DFT results

Within r2SCAN+rVV10, monoclinic RbUO3Br in P2_1/m, No. 11 is found to have an energy of formation of -2.84 eV/atom.
monoclinic Ag2ZrTe3 in C2/m, No. 12 was studied in HSE06 hybrid DFT, where its theoretical band gap equals 0.97 eV.
TmMn2O5 in Pbam was studied in r2SCAN+U, where its density equals 6.99 g/cm³ and its energy above competing phases equals -31 meV/atom. Experiment gives it a density of 6.9 g/cm³ (X-ray).
edgarbaileyite (Hg6Si2O7) was studied in r2SCAN meta-GGA, where its density equals 8.90 g/cm³, its energy above competing phases equals -37 meV/atom and its cohesive energy equals 3.54 eV/atom. In the lab, it shows a density of 9.4 g/cm³ (edgarbaileyite, directly measured).
cubic Ge3P4 in P-43m, No. 215 was studied in G₀W₀@r2SCAN (with r2SCAN's spin-orbit coupling added), where its theoretical least direct gap by G0W0 with spin-orbit coupling equals 0.88 eV and its theoretical excess of the least direct gap over the band gap by G0W0 with spin-orbit coupling equals 0.04 eV.
tetragonal CoRu6Ga in P4/mmm, No. 123 was studied in r2SCAN meta-GGA, where its density equals 11.45 g/cm³, its energy above competing phases equals 199 meV/atom, its cohesive energy equals 5.55 eV/atom and its states at Fermi level equals 1.05 per eV per atom.
Within DD-r2SCANH with spin-orbit coupling, triclinic lithium ditungstate in P-1, No. 2 is found to have a theoretical band gap of 6.48 eV. Experiment gives it a band gap of 4.03 eV (powder, UV-Vis diffuse reflectance).
The (0001) surface of ZrNCl in R-3m was studied in r2SCAN+rVV10, where its semilocal electron affinity equals 4.77 eV and its semilocal ionisation energy equals 6.81 eV.
Within r2SCAN meta-GGA, the (102) facet of tetragonal AgZn2AlSe4 in I-42m, No. 121 is found to have an ionization energy of 5.89 eV.
The (100) facet of cubic TlBa2SbO6 in Fm-3m, No. 225 was studied in r2SCAN meta-GGA (remark: may be polar), where its surface energy equals 1.05 J/m2.
tetragonal CuInSiSe4 in I-4, No. 82 was studied in r2SCAN meta-GGA, where its electronic permittivity by r2SCAN equals 7.56.
Within HSE06, as a correction to r2SCAN, the (10-11) surface of beta-LaSc3(BO3)4 in R32 is found to have an electron affinity by HSE06 of 1.31 eV and an ionisation energy by HSE06 of 7.69 eV.